compound	symmetry	case	theory	remark	result	measured
Ruddlesden-Popper Ba2SnO4	I4/mmm	-	r2SCAN	doubtful	hole effective mass (harmonic mean over directions) 1.849 mₑ	-
HfNbSe8Zr2	I4/mmm	-	PBEsol	-	average volume per atom 22.3 Å³/atom	-
BCU	Cmcm	biaxially strained by +0.8% in the (001) plane	HSE06	-	average DOS within approximately ±0.2 eV of the Fermi level 0.568 states/eV per atom; elastic strain energy 2.414 meV/atom; average in-plane stress (tensile positive) 4.292 GPa	-
As3CdCsO6	R3	-	mBJ	-	effective mass of electrons 1.03 mₑ	-
Ta2NbSbO10	Cm	-	PBEsol	-	average volume per atom 13.8 Å³/atom	-
InNb2Rh2Sb	I-42d	-	HSE06	-	compression modulus 175 GPa	-
LaO3Sc	Imma	with the lattice vectors of LaYO3	r2SCAN	-	calculated energy gap 4.07 eV	unstrained LaO3Sc (Pnma): band gap 6.0 eV (onset of optical conductivity)
Ge	P4_32_12	-	Tersoff (force field)	-	average volume per atom 21.8 Å³/atom	volume 20.45 Å³/atom (diffraction)